Computed values

HfZrCGe in No. 187 was studied in HSE12s, where its calculated band gap equals 0.00 eV.
In4GaP2Sb3 in R3m was studied in HISS, where its calculated band gap equals 0.38 eV.
A15 Ta3Au (-0.5% uniaxial deformation along [001]) was studied in hybrid DFT (HSE06), where its calculated band gap equals 0.00 eV. In experiments on unstrained Ta3Au (A15, Pm-3n), the band gap is 0 eV (a metal, no gap).
Sb4S4I3Cl in No. 8 was studied in evGW0@r2SCAN, where its calculated band gap equals 1.61 eV.
Ca3WO6 in No. 14 (+2.4% equibiaxial strain in (100), other strain components zero) was studied in DFT (LDA), where its calculated band gap equals 3.05 eV. Experiment gives unstrained Ca3WO6 (P21/c) a band gap of 3.6 eV (powder, diffuse reflectance).
CrB in Cmcm was studied in hybrid DFT (HSE06), where its calculated band gap equals 0.00 eV. As measured, it has a band gap of 0 eV (orthorhombic, Bf type, metallic, no gap).
Within hybrid DFT (HSE06), BaRhIrSn2 in No. 119 is found to have a calculated band gap of 0.00 eV.
FrNa3I4 in No. 65 was studied in DD-RSH-CAM, where its calculated band gap equals 5.47 eV.
Within DFT-PBEsol, Ca3Zn in No. 187 is found to have a calculated band gap of 0.00 eV.
beta-GaSe in No. 194 was studied in GW (G0W0 from r2SCAN), where its calculated band gap equals 2.11 eV. Experiment gives GaSe (P63/mmc) a band gap of 1.98 eV (295 K, optical absorption).
Within DFT (LDA), SiP in No. 166 (+2% equibiaxial strain in (0001), other strain components zero) is found to have a calculated band gap of 0.21 eV. In the lab, unstrained SiP (Cmc21) shows a band gap of 1.71 eV.
CsAcF4 in P4/mmm (+3% uniaxial strain along [001], other dimensions held) was studied in rSCAN, where its calculated band gap equals 6.49 eV.